Calculated properties

- half-Heusler SnIrMn: PBE+D3 energy of formation -0.06 eV per atom
- CaCu5-type LaNi5 (P6/mmm): BLYP energy of formation -0.34 eV per atom [experimental value: formation enthalpy = -159 kJ/mol (298 K, aluminium solution calorimetry)]
- tetragonal sodium thiophosphate: HSE06+D3 energy of formation -1.07 eV per atom
- NbIr (P4/mmm): BEEF-vdW energy of formation -0.53 eV per atom
- WNa3O4Cl (P4/nmm, no. 129): PBE energy of formation -2.11 eV per atom
- SnF4 (I4/mmm): BEEF-vdW energy of formation -2.48 eV per atom [experimental value: formation enthalpy = -1188 kJ/mol (298.15 K)]
- wolframite-type MnMoO4 (P2/c): PBE+U energy of formation -2.06 eV per atom [experimental value: MnMoO4 (C2/m): formation enthalpy = -284.8 kcal/mol (298 K, solution calorimetry)]
- RbH3Se2O6 (P212121, no. 19): BEEF-vdW energy of formation -1.02 eV per atom
- In2Li2SiSe6 (Cc, no. 9): HSE06 energy of formation -0.88 eV per atom
- cotunnite-type PbBr2 (Pnma): vdW-DF-cx energy of formation -0.91 eV per atom [experimental value: formation enthalpy = -278.7 kJ/mol, or -0.9628 eV/atom (orthorhombic, 298 K)]
- Sn3HgCs2S8 (P212121, no. 19): r²SCAN+rVV10, corrected for spin-orbit coupling energy of formation -0.75 eV per atom
- zincblende cuprous chloride: rev-vdW-DF2 energy of formation -0.51 eV per atom [experimental value: formation enthalpy = -137 kJ/mol (298 K)]
- AlMnCu2 Heusler alloy (Fm-3m, no. 225): MACE-MPA-0 (a learned potential that was trained on PBE), at its own relaxed structure and not DFT's energy of formation -0.12 eV per atom
- magnesium tetraboride (Pnma, no. 62): HSE06 energy of formation -0.15 eV per atom [experimental value: formation enthalpy = -73.67 kJ/mol (calorimetry)]
- tetragonal cesium superoxide (I4/mmm, no. 139): r²SCANh energy of formation -0.94 eV per atom [experimental value: formation enthalpy = -68.4 kcal/mol (298 K)]
- frohbergite (iron ditelluride): rVV10 energy of formation -0.09 eV per atom [experimental value: formation enthalpy = -17.2 kcal/mol (298 K)]
- iridium diselenide (Pnma, no. 62): r²SCAN energy of formation -0.42 eV per atom
- MgTe2O5 (Pbcn, no. 60): B3LYP energy of formation -1.54 eV per atom
- cesium triborate (P212121, no. 19): HSE06+D3 energy of formation -2.56 eV per atom
- hexagonal rhenium diboride (P63/mmc, no. 194): PBE energy of formation -0.43 eV per atom
- BGSe (Pc, no. 7): r²SCAN+rVV10 energy of formation -1.03 eV per atom
- Gd5Si3 (P63/mcm, no. 193): r²SCAN energy of formation -0.73 eV per atom
- 1:2 ordered perovskite barium magnesium tantalate: vdW-DF-cx energy of formation -3.20 eV per atom
- LiZnN (F-43m): LDA energy of formation -0.51 eV per atom [experimental value: formation enthalpy = -137 kJ/mol (powder, high-temperature oxide melt drop solution calorimetry)]
- defect chalcopyrite CdGa2S4 (I-4): vdW-DF3-opt2 energy of formation -0.72 eV per atom
- SmPd2Al3 (P6/mmm): SCAN energy of formation -0.98 eV per atom
- Mn15Si26 (I-42d): PBE energy of formation -0.41 eV per atom
- K3Nb2AsSe11 (Cc): rVV10 energy of formation -0.71 eV per atom
- B2 AgSc (Pm-3m, no. 221): revPBE+D3 energy of formation -0.29 eV per atom [experimental value: formation enthalpy = -52.5 kJ/mol]
- delta′-Al3Li: AM05 energy of formation -0.07 eV per atom
- monoclinic WO2 (P21/c): HSE06+D3 energy of formation -1.84 eV per atom [experimental value: formation enthalpy = -563 kJ/mol (298 K)]
- Ga3Rh (P42/mnm, no. 136): BLYP energy of formation -0.36 eV per atom [experimental value: formation enthalpy = -179.6 kJ/mol (powder, high-temperature direct synthesis calorimetry)]